Computed values

When Cu2GaAlO4 (P-3m1, No. 164) is calculated with SevenNet-l3i5 (machine-learned potential), the lowest Γ-point phonon frequency excluding acoustic modes (imaginary reported as negative) is 61.03 cm-1. When LaCoPb (P4/nmm) is calculated with PBEsol, the compression modulus is 63 GPa. We ran PBEsol on Rh5Ni2 (I4/mmm, No. 139) (at p = 6 GPa) and found that its lattice parameter a is 2.642 Å, its lattice parameter c is 24.84 Å, its ρ_calc is 12.11 g cm⁻³, its nearest-neighbor distance averaged over all atoms is 2.539 Å, its minimum first-shell distance around Rh is 2.522 Å and its maximum first-shell Rh–neighbour separation r_max is 2.657 Å. We ran MACE-MPA-0 (machine-learned potential) on β-cristobalite SiO2 (I-42d) and found that its average volume per atom is 16 Å3/atom. Measurements on SiO2 (P3221) find a volume of 12.55 Å³/atom (diffraction). We ran revTPSS on LiVPO5 (Aem2, No. 39) (remark: doubtful: it includes the strain energy of another functional's geometry) and found that its total-energy difference E − E_Pnma is 36.72 meV per atom. We ran PBEsol on B4N2PAs (Cm, No. 8) and found that its compression modulus is 205 GPa. We ran r2SCAN on NaLaZr2O6 (R3, No. 146) (-1.5% axial strain in the [1-100] direction) and found that its electron band mass is 1.42 m_0. When RuNi3GeSi3 (R3, No. 146) is calculated with PBEsol, the density of states within about 0.2 eV of the Fermi energy is 0.359 states/eV per atom. When Ba2SrCdTe4 (Imma) (Imma order with 62% unlike pairs) is calculated with PBEsol, the directional harmonic mean hole mass ⟨1/mh*⟩⁻¹ is 0.313 m_0 and the ΔE vs. P2/m order is 10.16 meV per atom. We ran PBE0 on Ga4B3N7 (R3m, No. 160) and found that its calculated bandgap is 4.8 eV. When InSc2CSn (P4/mmm) is calculated with r2SCAN, the density of states within about 0.2 eV of the Fermi energy is 0.362 states/eV per atom. We ran r2SCAN+D3(BJ) on Hf2NbS3Te3 (P3m1) (-3% biaxial strain in the (0001) plane) and found that its average volume per atom is 24 Å3/atom. We ran PBEsol on MgZn3Se4 (P-4m2, No. 115) (lattice parameters set to CdZn3Se4 values) and found that its VRH shear modulus G is 23.94 GPa, its aggregate Young's modulus Y (VRH) is 62.74 GPa, its elastic stiffness constant C11 is 95.61 GPa, its elastic stiffness constant C12 is 25.36 GPa and its elastic stiffness constant C13 is 44.67 GPa. We ran r2SCAN on La2Cu2PbSn (P-6m2, No. 187) and found that its enthalpy of formation is -0.6 eV atom⁻¹. When TaNbPd (P4/nmm, No. 129) is calculated with SCAN+rVV10, the density of states within about 0.2 eV of the Fermi energy is 0.736 states/eV per atom. We ran HISS on Cr3GaC2 (P63/mmc, No. 194) and found that its magnetization M is 1.3 μ_B/atom. When FeCo2Al3 (I4/mmm, No. 139) (I4/mmm configuration, 56% heteroatomic pairs) is calculated with EAM (force field), the ΔE vs. P4/mmm order is -3.241 meV per atom. When LaNiAl (C2/m, No. 12) ([010]–[100] shear strain: +1.12%) is calculated with r2SCAN, the density of states within about 0.2 eV of the Fermi energy is 0.455 states/eV per atom, the strain energy is 0.439 meV per atom and the σ_shear is 0.601 GPa. When CsRbNiF5 (Imm2, No. 44) is calculated with HSE06, the largest local spin magnetic moment μ_spin is 0.830 Bohr magnetons. When PtP2O2 (R-3m, No. 166) is calculated with LDA, the calculated bandgap is 0.0 eV. We ran PBEsol on Lu2Si2O7 (C2/m) (at 3 GPa) and found that its directional harmonic mean hole mass ⟨1/mh*⟩⁻¹ is 2.628 m_0. We ran AM05 on BaPO3 (Fm-3m, No. 225) and found that its electron band mass is 0.33 m_0. We ran DD-PBE0 on FrK2Ag3Sb2 (R-3m) and found that its calculated bandgap is 1.5 eV. When chalcopyrite copper aluminium ditelluride (+0.8% axial strain in the [100] direction) is calculated with PBEsol, the average volume per atom is 27 Å3/atom.